DFT results

monteponite (cadmium monoxide) | GGA-PBE | V/N: 13.6 Å³ per atom [expt.: volume 12.94 Å³/atom (diffraction)]
Ga$_{2}$Sc$_{8}$InYN$_{12}$ (C2/m, no. 12) | r²SCAN | V/N: 11.5 Å³ per atom
Fe2CoCu (P2/m) | PET-OMat-S (machine-learned potential) | V/N: 11.5 Å³ per atom
2H-stannic sulfide, +1% biaxial strain in the (0001) plane | vdW-DF-cx | V/N: 22.9 Å³ per atom
Nb$_{5}$TaN$_{6}$ (Pmm2, no. 25), -0.5% biaxial strain in the (100) plane | GGA-PBEsol | V/N: 10.5 Å³ per atom
MoW$_{3}$S$_{4}$Se$_{4}$ (Cm, no. 8), -1.6% biaxial strain in the (100) plane | SevenNet-l3i5+D3(BJ) (machine-learned potential) | V/N: 18.1 Å³ per atom
SnGeCO (P3m1, no. 156) | r²SCAN | V/N: 15.4 Å³ per atom
Ru (Fm-3m) | GFN1-xTB (tight binding) | V/N: 14.0 Å³ per atom [expt.: Ru (P63/mmc): volume 13.55 Å³/atom (diffraction)]
Sn$_{2}$GeSiO$_{8}$ (C2, no. 5), -0.75% biaxial strain in the (100) plane | SevenNet-0 (machine-learned potential) | V/N: 17.5 Å³ per atom
chalcopyrite zinc tin diarsenide | GGA-PBEsol | V/N: 25.1 Å³ per atom [expt.: volume 25.04 Å³/atom (diffraction)]
PtCuSn2 (P-3m1), -0.8% biaxial strain in the (0001) plane | GGA-PBEsol | V/N: 19.1 Å³ per atom
Sn$_{2}$AuCu$_{3}$Ag$_{2}$ (Pm, no. 6) | MACE-MPA-0 (machine-learned potential) | V/N: 17.0 Å³ per atom